Calculated properties

formula & space group & theory & remark & result & observed \\
\hline
monoclinic Ga6PNAs3Sb & Cm & PET-MAD-S 1.6 (machine-learned potential) & - & shear modulus (Hill average) 41.84 GPa; Young's modulus (Hill average) 105.0 GPa; highest zone-centre vibration of the computed cell 505.9 cm⁻¹; energy of mixing from Ga6P2As3Sb and Ga6N2As3Sb in the Cm structure -4.648 meV/atom & - \\
cubic K4SeS4 & P-43m & MACE-MPA-0 (machine-learned potential) & - & shear modulus (Hill average) 7.25 GPa; Young's modulus (Hill average) 19.04 GPa; elastic constant C11 31.78 GPa; elastic constant C12 9.61 GPa; elastic constant C44 5.42 GPa; highest zone-centre vibration of the computed cell 286.1 cm⁻¹ & - \\
tetragonal CuInSe2 (copper indium diselenide) & P-4m2 & GGA-PBEsol & doubtful & shear modulus (Hill average) 21.39 GPa; Young's modulus (Hill average) 57.71 GPa; elastic constant C11 99.57 GPa; elastic constant C12 37.40 GPa; elastic constant C13 54.44 GPa; elastic constant C33 80.75 GPa & CuInSe2 (I-42d): shear modulus = 21.81 GPa (polycrystal, 295 K, from pulse-echo speeds of sound), Young's modulus = 58.94 GPa (polycrystal, 295 K, from pulse-echo speeds of sound) \\
α-CsCl & Pm-3m & GGA-PBEsol & - & shear modulus (Hill average) 10.85 GPa; Young's modulus (Hill average) 27.25 GPa; elastic constant C11 37.63 GPa; elastic constant C12 9.02 GPa; elastic constant C44 9.01 GPa; Poisson's ratio (Hill average) 0.255 & shear modulus = 10 GPa, Young's modulus = 25 GPa (cubic, 293 K, polycrystal average from single-crystal data), C11 = 36.44 GPa (single crystal, 298 K), C12 = 9.2 GPa (single crystal, 293 K, ultrasonic), C44 = 8 GPa (CsCl type, 298 K), Poisson's ratio = 0.27 (cubic, 293 K, polycrystal average from single-crystal data) \\
WMo2Si6 & Immm & MACE-MPA-0 (machine-learned potential) & - & shear modulus (Hill average) 184.1 GPa; Young's modulus (Hill average) 449.4 GPa & - \\
rhombohedral Ni4Co2Fe & R-3m & MACE-MPA-0 (machine-learned potential) & - & shear modulus (Hill average) 92.36 GPa; Young's modulus (Hill average) 239.6 GPa; elastic constant C11 344.7 GPa; elastic constant C12 134.1 GPa; elastic constant C13 110.8 GPa; elastic constant C33 371.6 GPa & - \\
orthorhombic GaNi2Sb & Pmn21 & PET-OMat-S (machine-learned potential) & - & shear modulus (Hill average) 33.93 GPa; Young's modulus (Hill average) 91.39 GPa & - \\
orthorhombic Co2TaTiSi2 & Pmn21 & MACE-MPA-0 (machine-learned potential) & - & shear modulus (Hill average) 110.4 GPa; Young's modulus (Hill average) 284.2 GPa & - \\
LiCuAl10O16 & P2/m & rigid-ion Morse (force field) & - & shear modulus (Hill average) 114.4 GPa; Young's modulus (Hill average) 297.6 GPa; highest zone-centre vibration of the computed cell 932.1 cm⁻¹; energy of mixing from LiAl5O8 and CuAl5O8 in the Pmna structure 0.311 meV/atom & - \\
rhombohedral ordered Bi2Te1.5Se1.5 & R-3m & PET-MAD-S 1.6+D3(BJ) (machine-learned potential) & - & shear modulus (Hill average) 17.66 GPa; Young's modulus (Hill average) 44.96 GPa; elastic constant C11 67.55 GPa; elastic constant C12 21.66 GPa; elastic constant C13 22.18 GPa; elastic constant C33 39.29 GPa & - \\
TaW3Ag & Cm & PET-OMAD-S (machine-learned potential) & - & shear modulus (Hill average) 75.39 GPa; Young's modulus (Hill average) 204.7 GPa; Poisson's ratio (Hill average) 0.358; longitudinal speed of sound in a polycrystal 4.442 km/s; transverse speed of sound in a polycrystal 2.089 km/s; elastic Debye temperature 276.9 K & - \\
trigonal Sc3In3Ga2BAl3N12 & P3 & PET-OMat-S (machine-learned potential) & - & shear modulus (Hill average) 70.39 GPa; Young's modulus (Hill average) 183.1 GPa; highest zone-centre vibration of the computed cell 740.0 cm⁻¹; energy of mixing from Sc3Ga5BAl3N12 and Sc3In5BAl3N12 in the P31m structure 9.485 meV/atom; Poisson's ratio (Hill average) 0.301; longitudinal speed of sound in a polycrystal 7.140 km/s & - \\
monoclinic ordered Sc0.4In0.4Al0.2N & C2/m & PET-OMat-S (machine-learned potential) & - & shear modulus (Hill average) 110.6 GPa; Young's modulus (Hill average) 274.4 GPa; Poisson's ratio (Hill average) 0.241; longitudinal speed of sound in a polycrystal 7.359 km/s; transverse speed of sound in a polycrystal 4.299 km/s; elastic Debye temperature 627.7 K & - \\
orthorhombic ordered Sn0.5Ge0.25Si0.25O2 & Pmmm & MACE-MPA-0+D3(BJ) (machine-learned potential) & - & shear modulus (Hill average) 117.2 GPa; Young's modulus (Hill average) 298.2 GPa; highest zone-centre vibration of the computed cell 801.9 cm⁻¹; Poisson's ratio (Hill average) 0.272; longitudinal speed of sound in a polycrystal 7.800 km/s; transverse speed of sound in a polycrystal 4.367 km/s & - \\
InGaAl2As2Sb2 & Fmm2 & PET-OMat-S (machine-learned potential) & - & shear modulus (Hill average) 28.82 GPa; Young's modulus (Hill average) 72.81 GPa; highest zone-centre vibration of the computed cell 321.6 cm⁻¹; energy of mixing from GaAlAsSb and InAlAsSb in the Pmm2 structure -0.397 meV/atom & - \\
tetragonal SnCs2Br5Cl & I4mm & PET-OMat-S (machine-learned potential) & - & shear modulus (Hill average) 3.83 GPa; Young's modulus (Hill average) 9.90 GPa; highest zone-centre vibration of the computed cell 256.6 cm⁻¹; energy of mixing from Cs2SnCl6 and Cs2SnBr6 in the Fm-3m structure 1.619 meV/atom; Poisson's ratio (Hill average) 0.291; longitudinal speed of sound in a polycrystal 1.834 km/s & - \\
cubic ordered Al0.75Ga0.25As & P-43m & GFN1-xTB (tight binding) & - & shear modulus (Hill average) 28.25 GPa; Young's modulus (Hill average) 73.98 GPa; energy of mixing from AlAs and GaAs in the F-43m structure -22.49 meV/atom; Poisson's ratio (Hill average) 0.309; Vickers hardness (empirical estimate) 4.266 GPa; longitudinal speed of sound in a polycrystal 4.931 km/s & - \\
rhombohedral ordered Zn0.75Cd0.25Cl2 & R-3m & PET-OMat-S+D3(BJ) (machine-learned potential) & - & shear modulus (Hill average) 11.10 GPa; Young's modulus (Hill average) 28.89 GPa; elastic constant C11 68.77 GPa; elastic constant C12 27.33 GPa; elastic constant C13 9.29 GPa; elastic constant C33 24.78 GPa & - \\
InGa2AlSb4 & Ima2 & PET-MAD-S 1.6 (machine-learned potential) & - & shear modulus (Hill average) 24.72 GPa; Young's modulus (Hill average) 63.01 GPa; highest zone-centre vibration of the computed cell 309.1 cm⁻¹; energy of mixing from Ga3AlSb4 and In3AlSb4 in the Amm2 structure 10.72 meV/atom; Poisson's ratio (Hill average) 0.274; Vickers hardness (empirical estimate) 3.733 GPa & - \\
zinc-blende Si0.5Ge0.5 & - & rSCAN & - & shear modulus (Hill average) 63.58 GPa; Young's modulus (Hill average) 152.8 GPa; energy of mixing from Si and Ge in the Fd-3m structure 24.29 meV/atom; Poisson's ratio (Hill average) 0.202; longitudinal speed of sound in a polycrystal 6.603 km/s; transverse speed of sound in a polycrystal 4.036 km/s & - \\
trigonal Zn3Au4Cu5 & P321 & PET-OMAD-S (machine-learned potential) & - & shear modulus (Hill average) 31.27 GPa; Young's modulus (Hill average) 87.72 GPa; highest zone-centre vibration of the computed cell 218.2 cm⁻¹; energy of mixing from Cu3Zn and Au3Zn in the P-6m2 structure -3.589 meV/atom; Poisson's ratio (Hill average) 0.403; longitudinal speed of sound in a polycrystal 3.865 km/s & - \\
InGa3As2Sb2 & Cm & SevenNet-0 (machine-learned potential) & - & shear modulus (Hill average) 17.38 GPa; Young's modulus (Hill average) 45.98 GPa; Poisson's ratio (Hill average) 0.323; Vickers hardness (empirical estimate) 2.624 GPa; longitudinal speed of sound in a polycrystal 3.553 km/s; transverse speed of sound in a polycrystal 1.816 km/s & - \\
triclinic ordered Ta0.5Nb0.5VO4 & P-1 & CHGNet 0.3.0 (machine-learned potential) & - & shear modulus (Hill average) 52.44 GPa; Young's modulus (Hill average) 143.2 GPa; highest zone-centre vibration of the computed cell 725.3 cm⁻¹; Poisson's ratio (Hill average) 0.365; longitudinal speed of sound in a polycrystal 6.398 km/s; transverse speed of sound in a polycrystal 2.950 km/s & - \\
trigonal In2CS & P3m1 & MACE-MPA-0 (machine-learned potential) & - & shear modulus (Hill average) 18.24 GPa; Young's modulus (Hill average) 47.71 GPa; elastic constant C11 86.37 GPa; elastic constant C12 34.37 GPa; elastic constant C13 15.17 GPa; elastic constant C33 75.42 GPa & - \\
monoclinic ZnSiN2 (zinc silicon nitride) & P21/c & GGA-PBE & - & shear modulus (Hill average) 87.19 GPa; Young's modulus (Hill average) 223.6 GPa; highest zone-centre vibration of the computed cell 887.9 cm⁻¹; Poisson's ratio (Hill average) 0.282; longitudinal speed of sound in a polycrystal 7.965 km/s; transverse speed of sound in a polycrystal 4.387 km/s & - \\
NaCl-type calcium telluride & - & LDA & - & shear modulus (Hill average) 29.22 GPa; Young's modulus (Hill average) 71.98 GPa; elastic constant C11 104.4 GPa; elastic constant C12 14.86 GPa; elastic constant C44 21.81 GPa; Poisson's ratio (Hill average) 0.232 & - \\
cubic Al4Ni3Cu & Im-3m & EAM (force field) & - & shear modulus (Hill average) 20.64 GPa; Young's modulus (Hill average) 56.84 GPa; highest zone-centre vibration of the computed cell 327.9 cm⁻¹; energy of mixing from NiAl and CuAl in the Pm-3m structure 1.750 meV/atom & - \\
orthorhombic BiAl2Ga2As3 & Fmm2 & PET-OMat-S (machine-learned potential) & - & shear modulus (Hill average) 34.42 GPa; Young's modulus (Hill average) 84.92 GPa; highest zone-centre vibration of the computed cell 339.9 cm⁻¹; energy of mixing from GaAlBi2 and GaAlAs2 in the P-4m2 structure 32.95 meV/atom & - \\
monoclinic ordered Sc0.8Al0.1In0.1N & P2/m & LDA & - & shear modulus (Hill average) 157.7 GPa; Young's modulus (Hill average) 384.1 GPa; highest zone-centre vibration of the computed cell 688.9 cm⁻¹; energy of mixing from Sc4InN5 and Sc4AlN5 in the R-3m structure 12.11 meV/atom; Poisson's ratio (Hill average) 0.218; longitudinal speed of sound in a polycrystal 9.412 km/s & - \\
Li3Al2GaS6 & C2 & MACE-MPA-0+D3(BJ) (machine-learned potential) & - & shear modulus (Hill average) 18.43 GPa; Young's modulus (Hill average) 45.06 GPa; highest zone-centre vibration of the computed cell 523.2 cm⁻¹; energy of mixing from LiAlS2 and LiGaS2 in the P-4m2 structure -0.366 meV/atom & - \\
CoPtNi & Imm2 & EAM (force field) & - & shear modulus (Hill average) 56.78 GPa; Young's modulus (Hill average) 155.9 GPa; Poisson's ratio (Hill average) 0.373; longitudinal speed of sound in a polycrystal 4.409 km/s; transverse speed of sound in a polycrystal 1.984 km/s; elastic Debye temperature 291.0 K & - \\
La3Sc & Imm2 & PET-OMat-S (machine-learned potential) & - & shear modulus (Hill average) 11.75 GPa; Young's modulus (Hill average) 30.86 GPa; Poisson's ratio (Hill average) 0.313; longitudinal speed of sound in a polycrystal 2.773 km/s; transverse speed of sound in a polycrystal 1.447 km/s; elastic Debye temperature 148.6 K & - \\